First-principles data

Experiment gives U3Si (I4/mcm) a formation enthalpy of -22 kcal/mol (298 K). We ran MS2 on U3Si (space group I4/mcm) and found that its formation energy is -0.14 eV/atom.

We ran PBE0 on Zn2MoO4(SeO3) (space group #4) and found that its calculated least direct gap is 6.14 eV.

When NaV2O4 (space group C2/c) is calculated with r2SCAN+U, the spin moment of V is 1.17 μB.

Experimentally, ZrC (Fm-3m) has a volume of 12.98 Å³/atom (298 K, diffraction). We ran rev-vdW-DF2 on rock-salt zirconium monocarbide (space group #225) and found that its volume is 12.9 Å³/atom.

In experiments on Ca2Fe2O5 (Pnma), the volume is 12.40 Å³/atom (diffraction). We ran r²SCAN on Ca2Fe2O5 (space group Pnma) and found that its volume is 12.3 Å³/atom.

Experimentally, Eu2ZnGe2OS6 (P-421m) has a band gap of 2.35 eV (powder, diffuse reflectance). When Eu2ZnGe2OS6 (space group #113) (single point on the r2SCAN geometry) is calculated with HSE, the calculated band gap is 1.86 eV.

In the lab, Bi2WO6 (Pca21) shows a volume of 13.55 Å³/atom (diffraction). When BWO (space group #29) is calculated with BEEF-vdW, the volume is 14.9 Å³/atom.

As measured, Cu2ZnSnSe4 (I-4) has a highest zone-centre phonon of 236 cm⁻¹ (powder, Raman). When stannite CZTSe is calculated with PBE+D3 (remark: without LO-TO splitting), the highest zone-center phonon frequency is 225 cm-1.

When spherocobaltite (cobalt(II) carbonate) is calculated with B3LYP, the elastic constant C33 is 151 GPa, the elastic constant C44 is 47.0 GPa and the elastic constant C66 is 69.2 GPa.

We ran rev-vdW-DF2 on A15 triniobium aluminide (space group #223) and found that its net magnetic moment is 0.00 μB/atom.

Measurements on CeS (Fm-3m) find a formation enthalpy of -2.366 eV/atom (cubic, 298 K). When cerium monosulfide (space group #225) is calculated with LDA, the formation energy is -2.12 eV/atom.

We ran BEEF-vdW on C15 HfV2 (space group #227) and found that its formation energy is 0.04 eV/atom.